## tetragonal InLaO in P4/nmm, tetragonal
r²SCAN+D4 results
volume: 23.7 Å³ per atom

## monoclinic Ga2La5 in C2/c, monoclinic
HSE06 hybrid DFT results
calculated band gap: 0.00 eV

## monoclinic Ca2InZn3 in Cm, monoclinic
r2SCAN meta-GGA results
lattice constant a: 10.72 Å
lattice constant b: 4.580 Å
lattice constant c: 7.396 Å

## tetragonal AgIn2SnSr in I4mm, tetragonal, neutral vacancy on the Sr sublattice, 25-atom cell
DFT (PBEsol) results
density of states within about 0.4 eV of the Fermi level: 0.320 states/eV per atom

## w-BN in P63mc, As substituting for B, 1 in 36
mTASK results
calculated widest gap near the Fermi level: 3.632 eV
calculated gap between filled and empty levels: 1.900 eV
experiment: undoped BN (phase not stated): band gap = 6.4 eV (300 K, indirect)

## tetragonal N2YZr in P4/mmm, tetragonal, neutral Zr-on-Y antisite defect, 32-atom cell, from the pure elements
mBEEF results
remark: doubtful: it includes the strain energy of another functional's geometry
formation energy: -0.04 eV

## Sr2MgPt2Sn3 in Cm, (010) surface, 6.6 Å film
r2SCAN meta-GGA results
work function: 3.63 eV

## tetragonal Bi5PtSr8 in I-4, tetragonal
r²SCAN+SOC results
density of states within about 0.4 eV of the Fermi level: 0.384 states/eV per atom

## trigonal Si5Sn in P3m1, trigonal, neutral Si-on-Sn antisite defect (site 1 of 2), 36-atom cell, Sn-rich
HSE06 hybrid DFT results
remark: doubtful: it includes the strain energy of another functional's geometry
formation energy: -0.84 eV

## TiTa3O6 in R-3, Cl substituting for O (4-fold site), 1 in 24
HSE06 hybrid DFT results
remark: doubtful: it includes the strain energy of another functional's geometry
substitution energy: 4.13 eV

## tetragonal HfNiTiZr in I4/mmm, tetragonal
DFT (PBEsol) results
density of states within about 0.4 eV of the Fermi level: 1.058 states/eV per atom
energy of mixing from Hf2TiNi and Zr2TiNi in the P4/mmm structure: 0.794 meV/atom

## Co4PtAl5 in P4/mmm
PET-OMat-S (machine-learned potential) results
bulk modulus: 177 GPa

## cubic CdF6LiRb2 in Fm-3m, cubic
DFT-LDA results
volume: 13.7 Å³ per atom

## hexagonal P3YZn3 in P63/mmc, hexagonal, neutral vacancy on the Y sublattice, 42-atom cell
r2SCAN meta-GGA results
remark: doubtful: the cells may differ in a second way, such as a distortion that only some of them made, so their differences needn't come from the stated change
calculated widest gap near the Fermi level: 0.539 eV

## monoclinic S6Se2Sn3Ta in Pm, monoclinic
r²SCAN+rVV10 results
lattice constant a: 6.474 Å
lattice constant b: 3.657 Å
lattice constant c: 11.94 Å
density: 5.214 g/cm³
mean distance to the nearest neighbour: 2.538 Å
β of the conventional cell: 90.33 °

## trigonal CrMo5N8W2 in P3m1, trigonal
PET-OMat-S (machine-learned potential) results
elastic constant C44: 190.5 GPa
Poisson's ratio (Hill average): 0.252

## Co, (0001) film, about 15 Å thick, with Ni for the outermost Co
r2SCAN meta-GGA results
density of states within about 0.2 eV of the Fermi level: 0.885 states/eV per atom
spin polarisation near the Fermi level: -65.06 %
largest spin moment on one atom: 1.967 μB

## kesterite BeCu2Se4Sn, substitutional Ni impurity at the Cu site (site 1 of 2), 1 in 8
r2SCAN meta-GGA results
lattice constant a: 5.610 Å
lattice constant c: 10.94 Å
mean distance from the doped site to its 4 nearest neighbours: 2.392 Å
change in volume per atom: -0.253 %

## orthorhombic C6Hf4MoNb in Amm2, orthorhombic
HSE06 hybrid DFT results
calculated band gap: 0.00 eV

## tetragonal ordered Sc0.2In0.8N in I4/m, tetragonal
HSE06 hybrid DFT results
calculated smallest direct gap: 2.254 eV

## bcc Fe in Im-3m, cubic
HSE06 hybrid DFT results
magnetic moment: 2.74 μB per atom
experiment: saturation moment per atom = 2.22 μB (magnetization)

## orthorhombic F2OV in Imm2, orthorhombic, sheet, 1 layer
BEEF-vdW results
electron affinity: 6.10 eV

## rhombohedral IrSnSrZn in R3m, rhombohedral, substitutional Pb impurity at the Sn site, 1 in 8
MS1 results
density of states within about 0.4 eV of the Fermi level: 0.433 states/eV per atom

## orthorhombic Ge4La2Pd3Ti in C222, orthorhombic, substitutional Cd impurity at the Pd site (5-fold site), 1 in 9
HSE06 hybrid DFT results
density of states within about 0.4 eV of the Fermi level: 0.311 states/eV per atom